Computed values

According to hybrid DFT (HSE06), orthorhombic BaCaMgP₂ in #36 has a theoretical band gap of 1.42 eV.
According to G0W0 with spin-orbit coupling, cubic MgSc₂Te₄ in #227 has a theoretical band gap of 1.38 eV.
At the hybrid DFT (HSE06) level, K2Zn3F8 in C2/m shows a theoretical band gap of 6.68 eV.
At the GW (G₀W₀@HSE06) level, cubic In₃GaP₄ in #215 shows a theoretical band gap of 1.83 eV. Experiment gives In0.75Ga0.25P (P63mc) a band gap of 1.6 eV (nanostructure, 10 K, photoluminescence assigned to band-to-band emission).
At the hybrid DFT (HSE06) level, wurtzite LiBr in P63mc shows a theoretical band gap of 6.15 eV. As measured, LiBr (rock salt, Fm-3m) has a band gap of 7.6 eV (mostly low-temperature values).
At the hybrid DFT (HSE06) level, CuV4O11 in Cm shows a theoretical band gap of 2.84 eV.
According to hybrid DFT (HSE06), pseudobrookite MgTi₂O₅ has a theoretical band gap of 4.54 eV. In experiments on it, the band gap is 3.4 eV (pseudobrookite).
At the DFT (r2SCAN) level, triclinic Bi₄Ta₂O₁₁ in #2 shows a theoretical band gap of 3.29 eV.